{"formula": "InAlPBi", "sg": "R3m", "case": "(11-20) surface, 4.3 Å film", "xc": "GGA-PBEsol", "mean distance to the closest neighbouring atom [Å]": 2.463, "film thickness t from the outermost nuclear positions [Å]": 3.137, "shortest interatomic distance [Å]": 2.327}
{"formula": "zirconium titanate", "sg": "No. 31", "xc": "rigid-ion Morse (force field)", "cell volume per atom [Å3/atom]": 19.3}
{"formula": "zirconium silicon selenide", "sg": "No. 129", "xc": "GGA-PBEsol", "cell volume per atom [Å3/atom]": 18.1, "observed": "volume = 18.30 Å³/atom (diffraction)"}
{"formula": "WSSe", "case": "Bi-for-Se substitution (Bi(Se)) in a sheet, 25% Bi substitution", "xc": "GGA-PBE", "remark": "doubtful", "workfunction [eV]": 4.51}
{"formula": "GeSi2N4(010)", "sg": "No. 11", "case": "film thickness 5.9 Å", "xc": "LDA", "surface formation energy [J m-2]": 2.76}
{"formula": "SnPdAuAg", "sg": "No. 31", "xc": "GGA-PBEsol", "a [Å]": 4.671, "lattice parameter b [Å]": 5.028, "c [Å]": 5.875, "ρ_calc [g/cm3]": 12.75, "mean distance to the closest neighbouring atom [Å]": 2.854, "shortest interatomic distance [Å]": 2.848}
{"formula": "matlockite-type SrFBr(100)", "case": "film thickness 8.4 Å", "xc": "revPBE", "electron affinity [eV]": 1.46}
{"formula": "TaZrN2", "sg": "No. 187", "xc": "PET-OMAD-S (machine-learned potential)", "E_form [eV atom⁻¹]": -1.65}
{"formula": "LiOs2AgO6", "sg": "R32", "case": "B substituting for O (next to 1 Li and 2 Os), 1 in 24", "xc": "GGA-PBE", "N(E) within ~0.4 eV of EF [states/eV per atom]": 0.522}
{"formula": "VTi2C3(001)", "sg": "No. 71", "case": "film thickness 4.5 Å", "xc": "LDA", "workfunction [eV]": 3.73}
{"formula": "AlBPN", "sg": "No. 26", "xc": "PET-OMat-S (machine-learned potential)", "energy of mixing ΔE_mix (reference states: AlBN2 and AlBP2, both in space group Pmc21) [meV/atom]": 96.99}
{"formula": "ScInAlN3", "sg": "P3m1", "case": "neutral In-on-Al antisite, 24-atom cell", "xc": "GGA-PBEsol", "average nearest-neighbor outward relaxation at the defect site [Å]": 0.105, "largest displacement magnitude among host-lattice atoms [Å]": 0.109}